PBEsol gives tetragonal La2PdCu (#123) a volume of 23.3 Å³/atom. r2SCAN gives tetragonal W2IrCo (#139) a volume of 13.9 Å³/atom. PBEsol predicts that orthorhombic Ta2Mo3 (#69) has a volume of 16.2 Å³/atom. LDA gives tetragonal WPt2Cu (#123) (+1.5% biaxial strain in the (100) plane) a volume of 14.1 Å³/atom. rVV10 predicts that Pt3S4Te2 (C2/m) has a volume of 22.2 Å³/atom. LDA gives tetragonal Sr2InO3H (#107) a volume of 15.1 Å³/atom. r2SCAN+D3(BJ) predicts that monoclinic K6F4BrCl (#12) has a volume of 24.0 Å³/atom. LDA gives spinel Sc2CdSe4 a volume of 24.2 Å³/atom. SCAN gives cubic MoRu2Zn (#225) (at 10 GPa) a volume of 13.4 Å³/atom. PET-OMat-S (machine-learned potential) predicts that tetragonal TaNbAl (#107) has a volume of 17.6 Å³/atom. vdW-DF3-opt1 gives rhombohedral Cd3Be2SSe4 (#160) a volume of 23.0 Å³/atom. PET-MAD-S 1.6 (machine-learned potential) predicts that ZrGe5Ta2C2 (I4/mmm) has a volume of 15.8 Å³/atom. HSE06 gives monoclinic ordered La3NSe1.5S0.5 (#5) a volume of 24.2 Å³/atom. optB88-vdW gives cubic AgCuSb (#216) a volume of 21.7 Å³/atom. PBEsol predicts that NbO (Pm-3m) (+2% biaxial strain in the (110) plane) has a volume of 12.6 Å³/atom. In experiments on unstrained NbO (Pm-3m), the volume is 12.44 Å³/atom (diffraction). SevenNet-0 (machine-learned potential) predicts that monoclinic Li2TlRhO4 (#10) has a volume of 11.0 Å³/atom. PBEsol gives tetragonal ordered Mg0.5Zn0.5Se0.25Te0.75 (#115) a volume of 29.0 Å³/atom. r2SCAN+SOC gives tetragonal ordered Ag2MgIn0.5Ga0.5 (#123) a volume of 17.8 Å³/atom. r2SCAN0 predicts that monoclinic In5AlNP5 (#8) has a volume of 22.5 Å³/atom. HSE06 gives cubic Mn6Zn2CN (#225) a volume of 13.5 Å³/atom. HSE06 predicts that monoclinic Na2AcYS4 (#10) (at 1.5 GPa) has a volume of 24.3 Å³/atom. PET-OMat-S (machine-learned potential) gives orthorhombic NbZr2TiN4 (#25) a volume of 11.3 Å³/atom. PBEsol gives In4As3Sb (R3m) (-1.5% biaxial strain in the (0001) plane) a volume of 29.1 Å³/atom. CHGNet 0.3.0 (machine-learned potential) predicts that trigonal La3LuO6 (#156) (at 10 GPa) has a volume of 14.5 Å³/atom. r2SCAN predicts that hexagonal AlB2 (#191) (+1.2% uniaxial strain along [11-20]) has a volume of 8.5 Å³/atom. HSE06 gives orthorhombic Ti2GaGe3 (#38) (+0.8% biaxial strain in the (001) plane) a volume of 15.9 Å³/atom. r2SCAN gives NiIn2 (Fm-3m) (-1% biaxial strain in the (001) plane) a volume of 19.3 Å³/atom. r2SCAN predicts that tetragonal CdNi2AuN (#123) has a volume of 13.2 Å³/atom. PET-MAD-S 1.6 (machine-learned potential) gives rhombohedral KBrCl2 (#166) a volume of 28.9 Å³/atom. HSE12s predicts that trigonal Mg2Hf4CN (#164) has a volume of 17.8 Å³/atom. GFN1-xTB (tight binding) predicts that tetragonal NaAg4Br5 (#139) (-0.8% biaxial strain in the (001) plane) has a volume of 24.6 Å³/atom. optB88-vdW predicts that AuGaTe2 (I-42d) has a volume of 31.7 Å³/atom.